Task: estimate the GW (G0W0@PBE) result for Mg3SeTe2 (P3m1) (-0.5% biaxial strain in the (0001) plane).
Answer: computed Eg (direct) 3.077 eV

Task: estimate the WC result for LaH2F (No. 191) (+1.6% uniaxial strain along [11-20]).
Answer: computed Eg (direct) 2.365 eV

Experiment gives GaAl3O6 (alloy, R-3c) a band gap of 7.88 eV (film, XPS energy-loss onset).
Q: What does HSE06@PBE give for GaAl3O6 (No. 146) (+2% biaxial strain in the (0001) plane, other dimensions held)?
A: The computed Eg (direct) is 6.086 eV.

In experiments on unstrained ZnGeN2 (Pna21), the band gap is 3.42 eV (powder).
Task: estimate the HSE06 result for ZnGeN2 (P3m1) (+2.4% biaxial strain in the (10-10) plane) (remark: doubtful: the gap is so narrow that the bands may be crossed or inverted).
Answer: computed Eg (direct) 0.102 eV

Measurements on unstrained BeTe (F-43m) find a smallest direct gap of 4.1 eV (298 K).
Q: What does GW (G0W0@PBEsol) give for wurtzite BeTe (-1.5% biaxial strain in the (0001) plane)?
A: The computed Eg (direct) is 3.878 eV.

Task: estimate the HSE06@PBE result for NaLuO2 (I41/amd).
Answer: computed Eg (direct) 5.880 eV

Task: estimate the HSE06 result for TaScO4 (No. 4).
Answer: computed Eg (direct) 4.750 eV

Task: estimate the HSE06@PBE result for ZrHfO4 (No. 65).
Answer: computed Eg (direct) 5.644 eV

Q: What does GW (G0W0@PBE) give for In2GaAlN4 (Pm)?
A: The computed Eg (direct) is 1.142 eV.

Q: What does PBE give for SiSbAsO7 (No. 173) (+2.4% biaxial strain in the (11-20) plane, other dimensions held)?
A: The computed Eg (direct) is 1.856 eV.

Q: What does HSE06@PBE give for AlIn2As3 (No. 119) (-1.2% biaxial strain in the (110) plane)?
A: The computed Eg (direct) is 0.730 eV.

Q: What does HSE06@PBE give for Rb2Se (No. 194) (at 0.5 GPa)?
A: The computed Eg (direct) is 2.463 eV.

Q: What does HSE06@PBE give for PbSiC2 (No. 156) (-1.5% biaxial strain in the (10-10) plane, other dimensions held)?
A: The computed Eg (direct) is 1.580 eV.

Experimentally, Nb2O5 (orthorhombic, Pbam) has a band gap of 3.5 eV.
Q: What does HSE06@PBE give for Nb2O5 (Pmm2)?
A: The computed Eg (direct) is 3.964 eV.

Q: What does r2SCAN give for TaLuO4 (No. 115) (at 4.5 GPa)?
A: The computed Eg (direct) is 3.039 eV.

Task: estimate the PBE result for Ge2As2S2Te3 (No. 8).
Answer: computed Eg (direct) 0.342 eV

Experiment gives Zn2MgO3 (alloy, P63mc) a band gap of 3.99 eV (film, optical transmission).
Q: What does HSE06@PBE give for Zn2MgO3 (No. 156) (+2.4% biaxial strain in the (0001) plane)?
A: The computed Eg (direct) is 2.983 eV.

Q: What does LDA give for GaInCd2O5 (No. 194) (-0.8% biaxial strain in the (10-10) plane) (remark: doubtful: the gap is so narrow that the bands may be crossed or inverted)?
A: The computed Eg (direct) is 0.136 eV.

Q: What does HSE06@PBE give for Sb2Te3 (No. 62)?
A: The computed Eg (direct) is 0.778 eV.

Q: What does PBE give for ScGaN2 (P3m1) (+2% biaxial strain in the (11-20) plane)?
A: The computed Eg (direct) is 1.946 eV.

Task: estimate the r2SCANh result for Sn2CaCdCu4S8 (No. 111).
Answer: computed Eg (direct) 1.198 eV

Q: What does HSE06 give for NbTaSc2O8 (No. 3)?
A: The computed Eg (direct) is 5.265 eV.

Q: What does LDA give for La2NF2Br (No. 187) (on the lattice of Y2NF2Br)?
A: The computed Eg (direct) is 2.381 eV.

Task: estimate the PBE result for GaAl2YN4 (No. 65) (+4.5% biaxial strain in the (010) plane).
Answer: computed Eg (direct) 1.471 eV

Measurements on unstrained BeSe (zincblende, F-43m) find a smallest direct gap of 5.5 eV (direct gap at zone centre).
Q: What does GLLB-SC give for zinc-blende BeSe (F-43m) (+1.5% shear strain between [110] and [001])?
A: The computed Eg (direct) is 5.937 eV.

Q: What does HSE06 give for Ge4SSeTe2 (Pmm2)?
A: The computed Eg (direct) is 0.523 eV.

Q: What does HSE06@PBE give for InB2AlP4 (No. 38) (+2% uniaxial strain along [001], other dimensions held)?
A: The computed Eg (direct) is 1.198 eV.

Task: estimate the PBE0@PBE result for NbTaO5 (No. 26) (-2.25% biaxial strain in the (001) plane, other dimensions held) (remark: doubtful: a control may not isolate what it is meant to, or may not be quite as described).
Answer: computed Eg (direct) 5.415 eV

Measurements on SnBaO3 (Pm-3m) find a smallest direct gap of 3.1 eV (cubic perovskite, single crystal, optical transmission).
Task: estimate the GW (G0W0@PBE) result for cubic SnBaO3 (No. 221).
Answer: computed Eg (direct) 3.072 eV

When SiC (3C, F-43m) is measured, the smallest direct gap is 6.0 eV (298 K).
Q: What does HSE06@PBE give for SiC (No. 187)?
A: The computed Eg (direct) is 3.098 eV.

Measurements on unstrained InP (zinc-blende, F-43m) find a band gap of 1.29 eV.
Task: estimate the vdW-DF-cx result for InP (+1.2% biaxial strain in the (110) plane).
Answer: computed Eg (direct) 0.352 eV

Task: estimate the GW (G0W0@PBE) result for PtHfS2Se2 (No. 6).
Answer: computed Eg (direct) 1.397 eV